{"formula": "orthorhombic ordered Hf0.25Zr0.5Ti0.25O2", "sg": "Pmm2, No. 25", "case": "under 6 GPa pressure", "xc": "DFT (LDA)", "computed electronic band gap [eV]": 1.81}
{"formula": "cubic PbZrO3", "sg": "Pm-3m, No. 221", "experiment": "PbZrO3 (Pbam): volume = 14.25 Å³/atom (300 K, diffraction)", "xc": "DFT-PBEsol", "atomic volume [Å^3/atom]": 14.1}
{"formula": "Al4Se3S", "sg": "P3m1", "case": "+2.4% biaxial strain in the (0001) plane", "xc": "r2SCAN+D3(BJ)", "lattice parameter a [Å]": 3.781, "length of lattice vector c [Å]": 16.08, "ρ [g/cc]": 3.143, "mean NN distance [Å]": 2.433, "minimum distance from Al to its nearest neighbors [Å]": 2.373, "maximum distance from Al to its first-shell neighbors [Å]": 2.569}
{"formula": "orthorhombic YCuOS", "sg": "Pmm2, No. 25", "case": "under 15 GPa pressure", "xc": "DFT-PBE", "atomic volume [Å^3/atom]": 15.3}
{"formula": "tetragonal RuNbN2", "sg": "P4/mmm, No. 123", "xc": "DFT-PBE", "remark": "without LO-TO splitting", "highest-frequency Γ mode without LO–TO splitting [cm-1]": 460}
{"formula": "monoclinic In4GaYN6", "sg": "Cm, No. 8", "xc": "optB88-vdW", "remark": "doubtful: it includes the strain energy of another functional's geometry", "formation energy from the elements [eV per atom]": -0.35}
{"formula": "trigonal ordered Cd0.5Zn0.5S0.875Se0.125", "sg": "P3m1, No. 156", "xc": "PBE+D3(BJ)", "computed electronic band gap [eV]": 1.13}
{"formula": "rhombohedral ordered Ga0.75Al0.25As", "sg": "R3m, No. 160", "case": "uniaxial [1-100] strain of +4.5%, laterally clamped", "experiment": "Ga0.75Al0.25As (alloy, F-43m): band gap = 1.81 eV (film, 300 K, direct, reflectivity)", "xc": "DFT-PBEsol", "computed Eg (direct) [eV]": 0.190}
{"formula": "rhombohedral Li4Ag2ZnGe", "sg": "R3m, No. 160", "case": "ε_[0001] = +1.5%, uniaxial", "xc": "DFT-r2SCAN", "density of states within about 0.2 eV of the Fermi energy [states/eV per atom]": 0.249}
{"formula": "orthorhombic W3Ge2Si4", "sg": "Fmm2, No. 42", "case": "(010) plane strained biaxially by +1.6%", "xc": "DFT-r2SCAN", "atomic volume [Å^3/atom]": 14.3}
{"formula": "hexagonal CoAg", "sg": "P-6m2, No. 187", "xc": "PET-OMat-S (machine-learned potential)", "bulk modulus B0 [GPa]": 125}
{"formula": "Ti4AlN3", "sg": "P63/mmc", "case": "-3% uniaxial strain along [0001]", "experiment": "unstrained Ti4AlN3 (P63/mmc): a = 2.99, c = 23.37 Å, density = 4.76 g/cm³ (theoretical density from lattice parameters)", "xc": "DFT-PBEsol", "lattice parameter a [Å]": 2.984, "length of lattice vector c [Å]": 22.57, "ρ [g/cc]": 4.970, "mean NN distance [Å]": 2.152, "minimum distance from Al to its nearest neighbors [Å]": 2.751, "maximum distance from Al to its first-shell neighbors [Å]": 2.984}
{"formula": "rhombohedral ordered Mg0.5Hg0.5S", "sg": "R3m, No. 160", "xc": "DFT-PBEsol", "elastic constant C13 [GPa]": 41.02, "elastic constant C33 [GPa]": 87.10, "elastic constant C44 [GPa]": 14.21, "Poisson's ratio (Voigt–Reuss–Hill average)": 0.371, "aggregate compressional wave velocity VP [km/s]": 4.013, "isotropic aggregate VS [km/s]": 1.816}
{"formula": "tetragonal TiRh", "case": "(001) plane strained biaxially by +3.6%", "experiment": "unstrained TiRh (P4/mmm): volume = 14.95 Å³/atom (diffraction)", "xc": "PW91", "atomic volume [Å^3/atom]": 15.2}
{"formula": "trigonal MgGeN2", "sg": "P3m1, No. 156", "case": "(0001) plane strained biaxially by +1%", "xc": "MACE-MPA-0 (machine-learned potential)", "strain energy Es [meV/atom]": 2.097, "average of the two in-plane principal stresses (tension taken as positive) [GPa]": 2.639}
{"formula": "ordered Bi2Se1.5Te1.5", "case": "2D slab", "xc": "DFT-PBE", "remark": "doubtful", "ionisation energy [eV]": 5.46}